Computed values

La2PdSi (Amm2), on the lattice of La2CuSi by HSE -> calculated VBM–CBM gap 0.00 eV
V2CoC (No. 160) by r²SCAN-L -> N(E) within ~0.2 eV of EF 0.866 states/eV per atom, mean Fermi speed 1.946 10⁵ m/s, spin polarisation of the electronic states near the Fermi level -5.16 %, largest single-site spin moment (m_max) 0.993 μB
Ta2Ti2GeSi (P4mm), on the lattice of Ta2V2GeSi by GGA-PBEsol -> out-of-plane (c-axis) ρλ product 23.80 10⁻¹⁶ Ω m²
CoPdCu2N (No. 123), ε_biax = -3% in the (001) plane by GGA-PBEsol -> minimum optical phonon frequency ω_min at the Γ point (imaginary modes negative) 141.3 cm^-1
MgY3O (Pm-3m) by vdW-DF3-opt2 -> bulk modulus B0 73 GPa
CsRb2TaPo4 (No. 121) by r²SCAN+D3(BJ) -> static relative permittivity 8.6
hcp rhodium metal (No. 194) by GGA-PBEsol -> N(E) within ~0.2 eV of EF 1.614 states/eV per atom, mean Fermi speed 4.141 10⁵ m/s, G_VRH 120.1 GPa, Young's modulus (Voigt–Reuss–Hill average) 317.2 GPa, elastic stiffness c11 489.2 GPa, elastic stiffness c12 185.1 GPa; vs lab value: Rh (Fm-3m): shear modulus 153 GPa, Young's modulus 386 GPa (293 K, 99% purity)
CsLuSTe (R3m), on the lattice of CsLaSTe by HSE -> calculated VBM–CBM gap 2.55 eV
Al3N2P (No. 156), shear strain of +3% between the [0001] and [11-20] directions by optB88-vdW -> N(E) within ~0.4 eV of EF 0.047 states/eV per atom
HfPtPdCu (No. 119), (001) biaxial strain, ε∥ = +2.4%, ε⊥ = 0 by GGA-PBEsol -> minimum optical phonon frequency ω_min at the Γ point (imaginary modes negative) 113.2 cm^-1
phi-AgIn2 (No. 140) by optB88-vdW -> calculated VBM–CBM gap 0.00 eV; vs lab value: band gap 0 eV (C16, a metal, no gap)
MnIn2S2Se2 (No. 1) by HSE -> largest single-site spin moment (m_max) 4.485 μB
SnGeSi2O8 (Cmm2) by GGA-PBEsol -> directional harmonic mean hole mass ⟨1/mh*⟩⁻¹ 1.371 mₑ, G_VRH 144.6 GPa, Young's modulus (Voigt–Reuss–Hill average) 362.2 GPa, Voigt-Reuss-Hill Poisson ratio ν_VRH 0.252, longitudinal acoustic velocity (polycrystalline average) 8.818 km/s
MgCdSeS (No. 25), ε_biax = -2.25% in the (001) plane by HSE -> calculated VBM–CBM gap 1.51 eV
pyrochlore cadmium pyrotantalate by r²SCAN+D3(BJ)-ATM -> atomic volume 12.7 Å^3/atom; vs lab value: volume 12.71 Å³/atom (diffraction)
MgTi2Cu3 (P4/mmm), on the lattice of MgTi2Pd3 by HSE -> calculated VBM–CBM gap 0.00 eV
tetraarsenic triselenide (No. 166), at 4.5 GPa by vdW-DF3-opt1 -> minimum optical phonon frequency ω_min at the Γ point (imaginary modes negative) 55.17 cm^-1
NaLiTeO4 (No. 82), +0.8% uniaxial strain parallel to [110] by PBEsol+D3(BJ) -> strain energy 0.064 meV atom⁻¹, uniaxial stress (tension positive) 0.150 GPa
wurtzite CdS (P63mc), -2.25% uniaxial strain along [1-100] by Stillinger-Weber (force field) -> strain energy 4.202 meV atom⁻¹, uniaxial stress (tension positive) -2.410 GPa
CdIn2SiAsP3 (No. 8) by PET-OMAD-S (machine-learned potential) -> formation energy per atom -0.19 eV/atom
Al4Sb3As (No. 166) by r²SCAN -> formation energy per atom -0.02 eV/atom
Ca2C4N4SeS3 (No. 1) by MACE-MPA-0+D3(BJ) (machine-learned potential) -> atomic volume 17.8 Å^3/atom
Hf2Zr3Zn (No. 123) by GGA-PBEsol -> elastic stiffness c33 125.2 GPa, elastic stiffness c44 69.29 GPa, isotropically averaged Drude plasma energy 4.382 eV, intraband plasma frequency ωp (E ∥ ab) 4.786 eV, intraband plasma frequency ωp (E ∥ c) 3.437 eV, ⟨ρλ⟩ (orientational average) 9.520 10⁻¹⁶ Ω m²
Rh5Pb3 (Cmmm) by GGA-PBEsol -> N(E) within ~0.2 eV of EF 0.608 states/eV per atom